AlScLa₂O₆ (space group P4/mmm, No. 123), in the La₂FeAlO₆ lattice / DFT (PBE) / calculated VBM–CBM gap: 2.9 eV
Ga₈FeLu₂ (space group P4/mmm, No. 123) / DFT (PBE) / calculated VBM–CBM gap: 0.0 eV
Li₂GeWSe₆ (space group R3, No. 146), in the Li₂GeWS₆ lattice / rev-vdW-DF2 / calculated VBM–CBM gap: 0.0 eV
beta′-RuTa / revPBE+SOC / calculated VBM–CBM gap: 0.0 eV
21R-SiC (space group R3m), -1% biaxial strain in the (0001) plane / GFN1-xTB (tight binding) / calculated VBM–CBM gap: 2.2 eV [experimental value: unstrained SiC (21R, R3m): band gap = 2.86 eV (4.2 K, indirect, exciton gap (exciton binding energy not added))]
WZ AlAs / HSE06@PBE / calculated VBM–CBM gap: 2.4 eV [experimental value: AlAs (F-43m): band gap = 2.16 eV]
Zr₃Si₃N₈ (space group P-6, No. 174), (0001) in-plane biaxial strain of -0.8% / HSE06@PBE / calculated VBM–CBM gap: 3.3 eV
Al₄Cu₃Ti₇ (space group P4mm, No. 99), (001) in-plane biaxial strain of -3% / DFT (PBE) / calculated VBM–CBM gap: 0.0 eV